Calculated properties

Crystal, Symmetry, System, Functional, Remark, Result, measured
RbAgBr2, R-3m, -, DFT-r2SCAN, -, softest optical mode frequency at q = 0 (negative if unstable) 53.45 cm^-1; direction-averaged optical dielectric constant 3.376; long-wavelength refractive index n_∞ averaged over polarisation directions 1.837; birefringence Δn (n_e − n_o) -0.084, -
Heusler MnFe2Si, -, +3.6% [110]/[001] shear strain, MACE-MPA-0 (machine-learned potential), -, energy difference ΔE with respect to the unstrained lattice 6.625 meV atom⁻¹; shear stress τ 5.440 GPa, -
KYIn2Br6, R3, -, PET-OMat-S (machine-learned potential), -, softest optical mode frequency at q = 0 (negative if unstable) 33.77 cm^-1, -
VFeF6, R-3, -, DFT-PBEsol, -, C13 10.36 GPa; C33 75.78 GPa; C44 29.64 GPa; largest single-site spin moment (m_max) 3.764 μB; polycrystalline Poisson's ratio ν (Hill average) -0.083; polycrystalline longitudinal sound velocity 3.873 km/s, -
LiGaSSe, I2_12_12_1, -, DFT-PBEsol, -, direction-averaged optical dielectric constant 5.550; long-wavelength refractive index n_∞ averaged over polarisation directions 2.356, -
Sr3VPO8, R3m, -, DFT-r2SCAN, without LO-TO splitting, highest-frequency Γ mode without LO–TO splitting 1033 cm^-1, -
PbHfO3, R3c, -, DFT-PBEsol, -, calculated band gap 2.9 eV, "PbHfO3 (perovskite, Pbam): band gap 3.4 eV (optical measurement)"
HfCu4Au, F-43m, -, DFT-r2SCAN, -, EPC constant λ 0.495; electron MFP at 300 K 4.415 nm, -
B4P3Sb, Amm2, under uniaxial strain of -0.75% in the [001] direction, DFT-r2SCAN, -, "softest optical mode frequency at q = 0 (negative if unstable) 139.5 cm^-1; lattice thermal conductivity (κ_xx + κ_yy + κ_zz)/3 at 300 K 163.0 W/mK; κ_l,avg (300 K, no isotope scattering) 185.0 W/mK", -
GaAl3P2Sb2, P-4m2, +2% uniaxial strain along [001], rev-vdW-DF2, -, volume 25 A^3/atom, -
TiNi4Ga, F-43m, -, DFT-PBEsol, -, softest optical mode frequency at q = 0 (negative if unstable) -78.51 cm^-1, -
Fe2CoPt2Ni, P4mm, -, MS1, -, total magnetic moment per atom 1.6 μB/atom, -
Al3PAsSb, C222, under uniaxial strain of -2% in the [010] direction, DFT-r2SCAN, -, a 5.812 Å; unit-cell parameter b 16.97 Å; unit-cell edge length c 5.813 Å; density ρ 3.575 g/cm3; mean nearest-neighbour distance 2.452 Å; min. Sb–1NN distance 2.604 Å, -
Na2CdGeSe4, I-42m, -, DFT-r2SCAN, -, direction-averaged optical dielectric constant 5.872; long-wavelength refractive index n_∞ averaged over polarisation directions 2.423, -
FeSi2, Fm-3m, "biaxial ε_∥ = +2.4%, (001) plane", PET-OMat-S (machine-learned potential), -, energy difference ΔE with respect to the unstrained lattice 7.564 meV atom⁻¹; mean in-plane stress (negative in compression) 4.593 GPa, -
HfTiSi, P4/nmm, under uniaxial strain of +0.8% in the [110] direction, MACE-MPA-0 (machine-learned potential), -, volume 17 A^3/atom, -
ZrFe4Au, F-43m, -1% biaxial strain in the (001) plane, DFT-PBEsol, -, volume 13 A^3/atom, -
Zr2N2O, I4/mmm, -, DFT-HSE06, -, calculated direct band gap 3.074 eV, -
Sc2SbBi, P6_3/mmc, -, SevenNet-l3i5 (machine-learned potential), -, arithmetic mean of the Voigt and Reuss shear moduli 20.06 GPa; Young's modulus (Voigt–Reuss–Hill average) 53.65 GPa; C11 68.53 GPa; C12 40.57 GPa; C13 51.16 GPa; C33 79.16 GPa, -
Sr2PtAl, Amm2, -, DFT-HSE06, -, calculated band gap 0.0 eV, -
BaLa2Zn2, Cmmm, -, HSE12s, -, density of states within about 0.2 eV of the Fermi energy 1.254 states/eV per atom; arithmetic mean of the Voigt and Reuss shear moduli 11.28 GPa; Young's modulus (Voigt–Reuss–Hill average) 28.03 GPa; polycrystalline Poisson's ratio ν (Hill average) 0.242; polycrystalline longitudinal sound velocity 2.521 km/s; transverse acoustic velocity v_T in polycrystalline form 1.470 km/s, -
GaAsTe2, R-3m, -, MS0, -, 589 nm reflectivity 82.85 %; refractive index at 589 nm 2.208; optical constant k at λ = 589 nm 6.419; refractive index at 193 nm 1.567; optical constant k at λ = 193 nm 1.678, -
IrCu7, Fm-3m, -, DFT-r2SCAN, -, volume 12 A^3/atom, -
NaBaAgGeSe4, I-4, -, r2SCAN+rVV10, -, volume 27 A^3/atom, -